| formula | symmetry | case | theory | theoretical VBM–CBM gap [eV] | measured |
|---|---|---|---|---|---|
| Ba₄Se₃S₅ | P1 | - | PBE0 | 2.7 | - |
| orthorhombic InS | Pnnm | - | HSE06 | 1.7 | band gap = 2.07 eV (β, orthorhombic, indirect) |
| elemental tin | - | slab cut parallel to the (001) plane, about 9 Å thick, with Bi for the outermost Sn | WC | 0.0 | - |
| (11-20)-oriented PdAuAl₄ surface | R-3m | 6.4 Å film | PBE | 0.0 | - |
| 3R-MoS2 | R3m | sheet, 2 layers | PBE0@PBE | 2.4 | - |
| common salt | - | - | LDA | 5.2 | band gap = 8.5 eV |
| geikielite (magnesium titanium trioxide) | R-3 | (0001) facet, 13.9 Å film | r2SCAN | 4.0 | bulk MgTiO3 (R-3): band gap = 3.7 eV (298 K) |
| AlBN2 | P3m1 | (11-20) surface, 8.6 Å film | HSE06 | 3.8 | - |
| O₃I | P-1 | isolated sheet, 2 layers | PBE0@PBE | 4.1 | - |
| GaAlN2 | Cm | (010) surface, 7.9 Å film | HSE06@PBE | 3.5 | - |
| SnGeSe₂ | - | isolated sheet | PBEsol | 0.8 | - |
| (110)-oriented chalcopyrite copper indium selenide surface | - | 8.2 Å film | HSE06 | 1.6 | bulk CuInSe2 (chalcopyrite, I-42d): band gap = 1.04 eV |
| (100)-oriented CsLiBr₂ surface | P4/nmm | 10.5 Å film | PBE+D3 | 4.2 | - |
| gallium sesquioxide | - | slab cut parallel to the (0001) plane, about 9 Å thick, with Y for the outermost Ga | HSE06@PBE | 2.9 | - |
| (11-20)-oriented Hf₃ZrN₄ surface | R-3m | 8.0 Å film | PBE | 0.0 | - |
| B2Te5 | I4/m | (100) surface, 11.5 Å film | PBEsol+D3(BJ) | 0.5 | - |
| TaPO₅ | - | slab cut parallel to the (100) plane, about 10 Å thick (on the ordered crystal's own axes), with Se for the outermost O | PBEsol | 0.8 | - |
| (101)-oriented BeTa₂ surface | I4/mcm | 3.8 Å film | PBEsol | 0.0 | - |
| (001)-oriented eta-AuSn₄ surface | Ccce | 6.5 Å film | PBEsol | 0.0 | - |
| Sn₂S₃Se | Pm | - | HSEsol | 1.6 | - |
| InGa₂AlO₆ | R3 | - | PBEsol+D3(BJ) | 2.6 | - |
| Zn₄Hf₃ZrO₁₂ | R3 | - | PBE | 3.7 | - |
| AgCrSeTe | R3m | (11-20) surface, 8.6 Å film | PBEsol | 0.0 | - |
| (11-20)-oriented Ga₂AlBAs₄ surface | P3m1 | 9.6 Å film | r2SCAN | 1.1 | - |